First-principles data

compound & symmetry & system & experiment & theory & remark & result \\
\hline
tetragonal Cs2MgCdP2 & P-4m2 & neutral missing P atom, simulation box of 24 atoms & - & HSE06 & doubtful: the run may have ended in a false, metastable or unconverged electronic or spin state & theoretical widest band gap in the vicinity of the Fermi level 0.824 eV; M_tot per cell 0.000 Bohr magnetons; largest atomic spin magnetic moment 0.000 Bohr magnetons \\
trigonal CdHgTe2 & P3m1 & - & - & B3LYP & - & theoretical widest band gap in the vicinity of the Fermi level 0.836 eV; theoretical energy gap between occupied and unoccupied states 0.836 eV \\
trigonal SrMoF6 & P312 & neutral F self-interstitial, simulation box of 24 atoms & - & HSE06 & - & theoretical widest band gap in the vicinity of the Fermi level 2.217 eV; theoretical energy gap between occupied and unoccupied states 0.454 eV; M_tot per cell 5 Bohr magnetons; largest atomic spin magnetic moment 1.262 Bohr magnetons \\
tetragonal MgPb2S2Se & I4/mmm & neutral missing Pb atom, simulation box of 30 atoms & - & PBEsol & - & theoretical widest band gap in the vicinity of the Fermi level 1.114 eV; theoretical energy gap between occupied and unoccupied states 0.000 eV \\
GeBi4STe6 & P-3m1 & Se substituting for Te (site 3 of 3), 1 in 18 & - & HSE06 & - & theoretical widest band gap in the vicinity of the Fermi level 0.801 eV; theoretical energy gap between occupied and unoccupied states 0.801 eV \\
In8TeS2Se5 & P3m1 & neutral Se vacancy (site 5 of 5), 48-atom cell & - & HISS+SOC & - & theoretical widest band gap in the vicinity of the Fermi level 0.683 eV; theoretical energy gap between occupied and unoccupied states 0.683 eV \\
CaIrO3-type magnesium metasilicate & - & Ge-for-Mg substitution, 1 of 6 replaced & undoped MgSiO3 (enstatite, Pbca): band gap = 8.8 eV (300 K, normal-incidence specular reflectance) & HSE06 & - & theoretical widest band gap in the vicinity of the Fermi level 4.709 eV; theoretical energy gap between occupied and unoccupied states 4.709 eV \\
m-lanthanum niobate & - & P-for-O substitution (site 2 of 2), 1 of 16 replaced & undoped LaNbO4 (monoclinic fergusonite, C2/c): band gap = 4.35 eV (powder, UV-vis diffuse reflectance) & evGW0@r²SCAN & doubtful & theoretical widest band gap in the vicinity of the Fermi level 1.972 eV \\
SrAuSbTe3 & P21/m & Ge substituting for Sb, 1 in 4 & - & HSE06 & - & theoretical widest band gap in the vicinity of the Fermi level 0.898 eV; theoretical energy gap between occupied and unoccupied states 0.000 eV \\
monoclinic wolframite scandium niobate & - & vanadium-for-Nb substitution, 12.5% V substitution & undoped ScNbO4 (monoclinic wolframite-type, P2/c): band gap = 4.8 eV (powder, UV-vis diffuse reflectance) & DD-PBE0 & - & theoretical widest band gap in the vicinity of the Fermi level 4.622 eV; theoretical energy gap between occupied and unoccupied states 4.622 eV \\
orthorhombic Fr2ZnSe2 & Ibam & Ga-for-Zn substitution, 1 of 6 replaced & - & B1WC & - & theoretical widest band gap in the vicinity of the Fermi level 1.747 eV; theoretical energy gap between occupied and unoccupied states 0.000 eV \\
3R-copper indium oxide & - & Ag-for-In substitution, 1 of 7 replaced & - & SCAN & - & theoretical widest band gap in the vicinity of the Fermi level 0.587 eV; theoretical energy gap between occupied and unoccupied states 0.173 eV \\
Ga2Se2Te & I41md & Al substituting for Ga, 1 in 12 & - & HSE06 & - & theoretical widest band gap in the vicinity of the Fermi level 2.604 eV; theoretical energy gap between occupied and unoccupied states 2.604 eV \\
monoclinic NaMgLaTeO6 & P2_1/m & vanadium-for-Te substitution, 1 of 4 replaced & - & SCAN & - & theoretical widest band gap in the vicinity of the Fermi level 2.393 eV; theoretical energy gap between occupied and unoccupied states 0.377 eV \\
Ge7SSe2Te4 & Cm & neutral Ge-on-Te antisite (site 4 of 4), 42-atom cell & - & HSE06 & - & theoretical widest band gap in the vicinity of the Fermi level 0.272 eV \\
triclinic BSeS & P-1 & Sb-for-Se substitution, 1 of 12 replaced & - & HSE06+D3(BJ) & - & theoretical widest band gap in the vicinity of the Fermi level 1.081 eV; theoretical energy gap between occupied and unoccupied states 1.081 eV; M_tot per cell 1 Bohr magnetons; largest atomic spin magnetic moment 0.179 Bohr magnetons \\
trigonal Ge2As2Te5 & P-3m1 & Cl-for-Te substitution (next to 3 As), 5% Cl substitution & - & HSE06 & doubtful: the k-mesh, or the interpolation on it, may be too coarse & theoretical widest band gap in the vicinity of the Fermi level 0.535 eV \\
hexagonal Sr3BSbO3 & P6_3/mmc & Ge-for-Sb substitution, 1 of 6 replaced & - & HSE06 & - & theoretical widest band gap in the vicinity of the Fermi level 1.602 eV; theoretical energy gap between occupied and unoccupied states 0.641 eV; M_tot per cell 1 Bohr magnetons; largest atomic spin magnetic moment 0.254 Bohr magnetons \\
rhombohedral Ti2PtNiSi2 & R3m & neutral Pt on the Ti site (10-fold site), simulation box of 24 atoms & - & GAM & - & theoretical widest band gap in the vicinity of the Fermi level 0.359 eV; theoretical energy gap between occupied and unoccupied states 0.000 eV \\
MgCdS2 & R3m & neutral Mg interstitial, 32-atom cell & - & DD-PBE0 & - & theoretical widest band gap in the vicinity of the Fermi level 1.516 eV; theoretical energy gap between occupied and unoccupied states 1.319 eV \\
triclinic ZnFePO5 & P-1 & neutral missing Fe atom (site 2 of 2), simulation box of 32 atoms & - & HSE06 & - & theoretical widest band gap in the vicinity of the Fermi level 1.792 eV; theoretical energy gap between occupied and unoccupied states 1.792 eV; M_tot per cell 4 Bohr magnetons; largest atomic spin magnetic moment 3.487 Bohr magnetons \\
hexagonal Bi2Si3O9 & P6_3/m & Li-for-Bi substitution, 1 of 4 replaced & - & HSE06 & - & theoretical widest band gap in the vicinity of the Fermi level 2.867 eV; theoretical energy gap between occupied and unoccupied states 1.881 eV \\
rhombohedral Zn2Cr3GaSe8 & R-3m & neutral missing Zn atom, simulation box of 28 atoms & - & PBE0 & not the ground state; doubtful: the moment doesn't fit the electron count, so bands are partly filled on this k-mesh & theoretical widest band gap in the vicinity of the Fermi level 0.454 eV; theoretical energy gap between occupied and unoccupied states 0.000 eV; M_tot per cell 16.25 Bohr magnetons; largest atomic spin magnetic moment 3.163 Bohr magnetons \\
tetragonal Ba2GeTe2F2 & P-4m2 & neutral missing F atom (site 1 of 2), simulation box of 28 atoms & - & HSE06 & - & theoretical widest band gap in the vicinity of the Fermi level 0.809 eV; theoretical energy gap between occupied and unoccupied states 0.000 eV \\
tetragonal CdAs2 (cadmium diarsenide) & P4_12_12 & neutral interstitial H atom, simulation box of 24 atoms & undoped CdAs2 (I4122): band gap = 1.0 eV (298 K) & r²SCAN & - & theoretical widest band gap in the vicinity of the Fermi level 0.952 eV; theoretical energy gap between occupied and unoccupied states 0.000 eV \\
orthorhombic Cd2SSe & I2_12_12_1 & neutral missing Se atom (site 1 of 2), simulation box of 32 atoms & - & PBEsol & - & theoretical widest band gap in the vicinity of the Fermi level 0.970 eV; theoretical energy gap between occupied and unoccupied states 0.970 eV \\
tetragonal Au2ZnAt4 & P-42m & Al-for-Zn substitution, 1 of 4 replaced & - & r²SCAN & - & theoretical widest band gap in the vicinity of the Fermi level 0.630 eV; theoretical energy gap between occupied and unoccupied states 0.000 eV \\
monoclinic gadolinium oxide & - & La-for-Gd substitution (site 2 of 3), 1 of 12 replaced & Gd2O3 (C2/m): optical gap = 5.1 eV (roughly, at an unstated temperature, by electron energy-loss spectroscopy, on a thinned polycrystal) & HSE06 & - & theoretical widest band gap in the vicinity of the Fermi level 5.121 eV; theoretical energy gap between occupied and unoccupied states 5.121 eV; M_tot per cell 77 Bohr magnetons; largest atomic spin magnetic moment 6.860 Bohr magnetons \\
YZnPS & - & neutral P on the S site in a sheet, simulation box of 32 atoms & - & r²SCAN+D3(BJ) & - & theoretical widest band gap in the vicinity of the Fermi level 0.881 eV; theoretical energy gap between occupied and unoccupied states 0.237 eV \\
PbFCl-type BaFCl & - & - & - & HSE06@PBE & - & theoretical widest band gap in the vicinity of the Fermi level 6.861 eV; theoretical energy gap between occupied and unoccupied states 6.861 eV \\
cubic CaLa2O4 & Fd-3m & - & - & HSE06 & - & theoretical widest band gap in the vicinity of the Fermi level 5.299 eV; theoretical energy gap between occupied and unoccupied states 5.299 eV \\
ScI3 & - & Lu substituting for Sc in a sheet, 1 in 8 & - & PBEsol & - & theoretical widest band gap in the vicinity of the Fermi level 2.118 eV; theoretical energy gap between occupied and unoccupied states 2.118 eV \\